DFT results

* RbNbO3 [P4mm]: r²SCAN low-frequency dielectric constant 30 [lab value: RbNbO3 (Amm2): static permittivity 76 (powder, 200 K, dielectric measurement)]
* CaGaC3 [P63/mmc]: r²SCAN r2SCAN electron-phonon resistivity at 300 K in the lowest-resistivity direction, including any SOC correction 8.28 uOhm cm
* Ba9Pb16Zr8O25Se2S14 [I4/mmm], (001) surface: r²SCAN IP 4.2 eV
* Ti2PdBa6O11 [No. 71]: r2SCAN+rVV10 with independent particles and HSE06's gap Abbe number Vd 22.6, variation of the optical absorption onset with polarisation 0.19 eV, electronic contribution to the relative permittivity at the independent-particle level 4.55, maximum theoretical power conversion efficiency (PCE) of a solar absorber layer 500 nm thick 0.1 %, optical absorption coefficient α at 589 nm 0.00 per μm
* Al2Cu2Te3Se [No. 5], (1 1 0) surface: r2SCAN+rVV10 γ_surf 0.6 J/m^2
* TiSi5O12 [No. 5]: GW (G0W0 from r2SCAN) calculated energy gap 8.3 eV
* Ba2SiO4 [No. 198]: r2SCAN0 high-frequency relative permittivity 2.70, frequency of the lowest-lying optic mode at the zone centre -60 1/cm, highest Γ-point phonon frequency including LO–TO splitting 1007 1/cm
* Cu2ZnGaSi2P3S3 [P31]: r2SCAN+rVV10 bulk elastic modulus 94 GPa
* In2O2F [No. 73]: r2SCAN+rVV10, for the best-conducting or the mean polarisation first plasmon energy Ep (best-conducting or mean polarisation) 2.29 eV
* TaO2 [No. 12]: r2SCAN+rVV10 E_form -2.8 eV atom⁻¹
* SnYCsS4 [No. 2]: HSEsol magnetization M 0.0 μB per atom
* YTc3Si [P4/nmm]: r2SCAN+rVV10 E_form -0.4 eV atom⁻¹